crystal, symmetry, method, αa (300 K) [10⁻⁶/K], coefficient of linear thermal expansion (CLTE) parallel to b at room temperature [10⁻⁶/K], linear thermal expansion coefficient along the c axis at room temperature [10⁻⁶/K], experiment
Mo2C, P-31m, DFT (r2SCAN), 5.1, 5.1, 6.6, "Mo2C (hexagonal, P63/mmc): linear thermal expansion coefficient = 4.1 10⁻⁶/K (in the basal plane, 298 K), linear thermal expansion coefficient = 7.5 10⁻⁶/K (along c, 298 K)"
rhombohedral Bi2Se3, "R-3m, no. 166", r²SCAN+rVV10, 13.4, 13.4, 16.7, "linear thermal expansion coefficient = 11 10⁻⁶/K (in the basal plane, 270 K, powder X-ray diffraction), linear thermal expansion coefficient = 19 10⁻⁶/K (along c, 270 K, powder X-ray diffraction)"
Cr3SnN, P-4m2, DFT (r2SCAN), 9.5, 9.5, 14.8, -
Gd3ScO6, R-3, DFT (r2SCAN), 7.4, 7.4, 5.4, -
rhombohedral TiNb3O6, "R-3, no. 148", r²SCAN+U, 4.9, 4.9, 4.6, -
B33 HfPt, -, DFT (r2SCAN), 14.0, 1.1, 8.6, -
alpha-quartz GeO2, P3121, DFT (r2SCAN), 12.2, 12.2, 0.8, "GeO2 (phase not stated): linear thermal expansion coefficient = 6 10⁻⁶/K (in the basal plane, 300 K); GeO2 (tetragonal, P42/mnm): linear thermal expansion coefficient = 1.61 10⁻⁶/K (along c, 300 K)"
Mn3Pt, P-4m2, DFT (r2SCAN), 10.9, 10.9, 16.7, -